At the DFT-r2SCAN level, Ta$_{2}$SbAsO$_{10}$ (P$\bar{4}$) shows an average volume per atom of 12.8 Å3/atom. At the DFT-PBEsol level, InAl$_{3}$Sb$_{4}$ (Pmm2) (+1.6% uniaxial strain parallel to [100]) shows an average volume per atom of 30.6 Å3/atom. At the DFT-r2SCAN level, MgCd2HgS2Se2 (Pm) shows an average volume per atom of 26.5 Å3/atom. According to DFT-PBEsol, TbY$_{2}$Si$_{6}$ (R$\bar{3}$m) (remark: not the ground state) has an average volume per atom of 18.4 Å3/atom. According to DFT (LDA), Ti$_{2}$WAl$_{3}$ (P$\bar{3}$m1) has an average volume per atom of 15.0 Å3/atom. At the DFT-r2SCAN level, AgInTe$_{2}$ (P$\bar{4}$m2) shows an average volume per atom of 34.0 Å3/atom. Experimentally, AgInTe2 (I-42d) has a volume of 33.02 Å³/atom (diffraction). At the OFR2 level, zinc-blende AlP (F$\bar{4}$3m) (+1% biaxial strain parallel to (110)) shows an average volume per atom of 20.7 Å3/atom. According to DFT-PBEsol, In$_{3}$AlAs$_{2}$Sb$_{2}$ (P3m1) has an average volume per atom of 29.9 Å3/atom. At the DFT-r2SCAN level, BaLa$_{2}$Fe (R3m) shows an average volume per atom of 36.2 Å3/atom. At the PET-OMat-S+D3(BJ) (machine-learned potential) level, Rb$_{2}$PdH$_{6}$ (Fm$\bar{3}$m) (-1.6% uniaxial strain parallel to [110]) shows an average volume per atom of 16.4 Å3/atom. According to r2SCAN+D3(BJ), Ti$_{2}$Sn (P6$_{3}$/mmc) has an average volume per atom of 17.8 Å3/atom. As measured, it has a volume of 17.81 Å³/atom (diffraction). According to MACE-MPA-0 (machine-learned potential), Cr$_{3}$MnGa$_{2}$ (P4mm) has an average volume per atom of 12.9 Å3/atom. According to DFT-PBEsol, Y$_{2}$Se$_{2}$Te (P$\bar{3}$m1) has an average volume per atom of 27.8 Å3/atom. At the BEEF-vdW level, 2H-MoTe2 (P63/mmc) (-2% biaxial strain in the (0001) plane) shows an average volume per atom of 26.1 Å3/atom. As measured, unstrained MoTe2 (P63/mmc) has a volume of 24.96 Å³/atom (diffraction). According to DFT-HSE06, InAl2P2Sb (Cm) has an average volume per atom of 24.8 Å3/atom. According to PET-OMAD-S (machine-learned potential), Ag2LiRhH6 (Fm-3m) has an average volume per atom of 8.3 Å3/atom.